Calculated properties

We ran DFT (PBEsol) on LiMnPO4 (space group I-4) and found that its density is 2.999 g/cm³, its mean distance to the nearest neighbour is 1.684 Å, its lattice constant a is 4.829 Å, its lattice constant c is 7.448 Å and its shortest distance from Mn to another atom is 2.038 Å. When LiMnPO4 (Pnma) is measured, the density is 3.4 g/cm³ (theoretical (crystallographic) density).

When NaCrO<sub>2</sub> (sodium chromium oxide) (space group C2/m) (at 4 gigapascals) is calculated with RPBE, the net magnetic moment is 0.00 μB/atom.

We ran DFT (r2SCAN) on BaNi2P2O8 (space group R-3) (+1.5% biaxial strain in the (10-10) plane) and found that its calculated band gap is 3.12 eV.

When SmO (samarium oxide) (space group Fm-3m) is calculated with DFT (PBEsol), the net magnetic moment is 2.91 μB/atom.

When Hf2Zr2NbC3N2 (space group Imm2) (-4.5% biaxial strain in the (100) plane, other dimensions held) is calculated with DFT (r2SCAN), the mean distance to the nearest neighbour is 2.182 Å, the shortest distance from N to its first shell of neighbours is 2.182 Å and the longest distance from N to its first shell of neighbours is 2.283 Å.

We ran WC on CuMgS<sub>2</sub> (copper magnesium sulfide) (space group C2/m) and found that its lowest optical phonon at the zone centre (negative if imaginary) is 72.29 cm⁻¹.

When In<sub>5</sub>AlP<sub>6</sub> (indium aluminum phosphide) (space group Cm) (ε = -3% along [001], all other strain components zero) is calculated with DFT (PBEsol), the hole mass (harmonic mean over directions) is 0.185 m_e, the energy relative to the unstrained cell is 8.876 meV/atom and the uniaxial stress, positive in tension is -3.918 GPa.

When K<sub>2</sub>ZrWS<sub>6</sub> (potassium zirconium tungsten sulfide) (space group P4/mmm) is calculated with DFT (PBEsol), the formation energy is -0.94 eV/atom.

When AuCu3-type YTl3 (space group Pm-3m) is calculated with DFT (PBE), the volume is 27.5 Å³/atom. When it is measured, the volume is 25.63 Å³/atom (diffraction).

We ran DFT (r2SCAN) on CuIn2 (space group P-3m1) and found that its density of states within about 0.2 eV of the Fermi level is 0.324 states/eV per atom and its mean Fermi velocity is 11.47 10⁵ m/s.

We ran DFT (PBEsol) on ordered YTa<sub>0.5</sub>Nb<sub>0.5</sub>O<sub>4</sub> (space group C2) (biaxial ε<sub>∥</sub> = -2%, (001) plane) and found that its volume is 11.8 Å³/atom.

We ran DFT (PBEsol) on GaNbC2 (space group P63mc) (-1.5% biaxial strain in the (11-20) plane) and found that its volume is 13.1 Å³/atom.

We ran CHGNet 0.3.0 (machine-learned potential) on anatase TiO2 (space group I41/amd) (-0.75% biaxial strain in the (001) plane) and found that its energy relative to the unstrained cell is 0.904 meV/atom and its mean in-plane stress, positive in tension is -1.590 GPa.

We ran optB88-vdW on TiTaC (titanium tantalum carbide) (space group P3m1) (fixed TiMoC cell) and found that its density of states within about 0.2 eV of the Fermi level is 0.830 states/eV per atom and its mean Fermi velocity is 3.011 10⁵ m/s.

When GaB<sub>5</sub>N<sub>6</sub> (space group P-62m) is calculated with PET-OMAD-S+D3(BJ) (machine-learned potential), the formation energy is -1.04 eV/atom.

When Mo<sub>2</sub>Si<sub>5</sub>C<sub>7</sub> (space group R3m) (biaxial ε<sub>∥</sub> = +3%, (0001) plane) is calculated with DFT (PBEsol), the strain normal to the (0001) plane is -1.518 %.

When ordered Cd<sub>0.25</sub>Zn<sub>0.75</sub>S (space group P3m1) (biaxial ε<sub>∥</sub> = +0.75%, (10-10) plane) is calculated with DFT (PBE), the energy relative to the unstrained cell is 0.862 meV/atom and the mean in-plane stress, positive in tension is 0.849 GPa.

We ran AM05 on NbOS (space group Cmmm) and found that its formation energy is -1.70 eV/atom.

We ran DFT (PBEsol) on CsRbTeI6 (space group F-43m) and found that its volume is 43.0 Å³/atom.

We ran DFT (PBE) on SnSb (tin antimonide) (space group Pmna) (biaxial ε<sub>∥</sub> = -2%, (001) plane) and found that its mean in-plane stress, positive in tension is -1.417 GPa.

When K<sub>4</sub>ZnP<sub>2</sub> (potassium zinc phosphide) (space group R-3m) is calculated with DFT (PBEsol), the density is 2.021 g/cm³, the mean distance to the nearest neighbour is 2.811 Å, the lattice constant a is 5.580 Å, the lattice constant c is 25.94 Å and the mean distance from the Zn site to its 2 nearest neighbours is 2.197 Å. Experimentally, K4ZnP2 (R-3m) has a = 5.664, c = 26.101 Å (diffraction).

When Cu<sub>2</sub>S (copper sulfide) (space group Pn-3m) is calculated with DFT (PBE) (remark: doubtful: it includes the strain energy of another functional's geometry), the formation energy is -0.07 eV/atom. Experiment gives Cu2S (P21/c) a formation enthalpy of -19 kcal/mol (crystalline, from alpha sulfur).

We ran DFT (PBEsol) on ordered In<sub>0.25</sub>Ga<sub>0.5</sub>Sc<sub>0.25</sub>N (space group P3m1) and found that its lowest optical phonon at the zone centre (negative if imaginary) is 76.20 cm⁻¹.

We ran RPBE on PbBi<sub>2</sub>SnO<sub>6</sub> (lead bismuth tin oxide) (space group R3) ((10-10)-plane biaxial strain: +2%, cell clamped out of plane) (remark: doubtful: the k-points may have missed a band edge, or a crossing of bands) and found that its mean electron effective mass is 0.90 m_e.

We ran DFT (PBEsol) on TaNb<sub>3</sub>VN<sub>5</sub> (tantalum niobium vanadium nitride) (space group R3m) (at 4 gigapascals) and found that its volume is 10.0 Å³/atom.

When SiGe (space group Pmma) (-2% biaxial strain in the (010) plane) is calculated with Tersoff (force field), the lowest optical phonon at the zone centre (negative if imaginary) is 176.3 cm⁻¹.

When spinel CdAl<sub>2</sub>O<sub>4</sub> (space group Fd-3m) is calculated with PBE0@PBE, the calculated smallest direct gap is 5.134 eV.

We ran HSE06+D3(BJ) on a 2D sheet of ordered Hf<sub>0.75</sub>Ti<sub>0.25</sub>S<sub>2</sub> (strained -2% along both in-plane axes) and found that its electron affinity is 5.34 eV.

We ran DFT (r2SCAN) on pyrite-type PtP<sub>2</sub> (space group Pa-3) and found that its mean electron effective mass is 0.23 m_e.

We ran DFT (PBEsol) on zinc-blende InSb (space group F-43m) and found that its energy relative to the P4/mmm structure is -150.0 meV/atom.

We ran HSE06@PBE on BaSi<sub>2</sub> (barium silicide) (space group Pnma) and found that its calculated smallest direct gap is 1.211 eV. In experiments on BaSi2 (Pnma), the smallest direct gap is 1.39 eV (film, 500 nm, 295 K, direct absorption edge from photocurrent spectrum).

We ran AM05 on CuPt-ordered Ga<sub>0.5</sub>Al<sub>0.5</sub>As and found that its bulk modulus is 70 GPa.